Simulation summary

| Crystal | Symmetry | System | Theory | Remark | Result | measured |
|---|---|---|---|---|---|---|
| C40 VSi2 | P6222 | +2% uniaxial strain along [0001] | r2SCAN | - | density of states within about 0.2 eV of the Fermi level 0.584 states/eV per atom; energy relative to the unstrained cell 6.834 meV/atom; uniaxial stress, positive in tension 8.348 GPa | - |
| Rh7Sn3 | C2/m, #12 | - | revTPSS | - | density of states within about 0.2 eV of the Fermi level 0.622 states/eV per atom | - |
| CaMgGe | P-62m, #189 | - | HSE06 | - | computed band gap 0.3 eV | - |
| Hf2Zr3N4 | P-3m1, #164 | - | PBEsol | doubtful: the average over energy may be far from the value at the Fermi level itself, and can even change the other way | density of states within about 0.2 eV of the Fermi level 0.477 states/eV per atom | - |
| Hf2PbC (hafnium lead carbide) | P6_3/mmc, #194 | - | LAK | - | density of states within about 0.2 eV of the Fermi level 0.349 states/eV per atom | - |
| Ca2Si3O8 | C2/m, #12 | biaxial ε∥ = +1%, (001) plane | B3PW91 | - | onset of strong absorption (10 per μm) 8.056 eV; reflectance at 589 nm 6.705 %; refractive index at 589 nm 1.699; extinction coefficient at 589 nm 0.000; refractive index at 193 nm 1.865; extinction coefficient at 193 nm 0.000 | - |
| UIr2Si2 | I4/mmm, #139 | - | r2SCAN | - | volume 17 Å³/atom | UIr2Si2 (P4/nmm): volume = 16.25 Å³/atom (diffraction) |
| NbRuCoTi | F-43m, #216 | - | r2SCAN | not the ground state | density 8.507 g/cm³; mean distance to the nearest neighbour 2.671 Å; lattice constant a 6.170 Å; mean distance from the Ti site to its 8 nearest neighbours 2.671 Å | - |
| CoPtNi3Al3 | P4mm | - | HSE06 | - | density of states within about 0.2 eV of the Fermi level 0.320 states/eV per atom; shear modulus (Hill average) 69.43 GPa; Young's modulus (Hill average) 186.3 GPa; elastic constant C11 249.1 GPa; elastic constant C12 149.3 GPa; elastic constant C13 187.8 GPa | - |
| PtCuPS2 | Cmc2_1, #36 | - | MS2 | doubtful: it includes the strain energy of another functional's geometry | formation energy -0.4 eV/atom | - |
| BaBiO3 | Pm-3m | - | rSCAN | doubtful: it includes the strain energy of another functional's geometry | energy relative to the C2/m structure 28.24 meV/atom | - |
| Hg3BeTe4 | R3m, #160 | - | HSE12 | - | computed band gap 0.8 eV | - |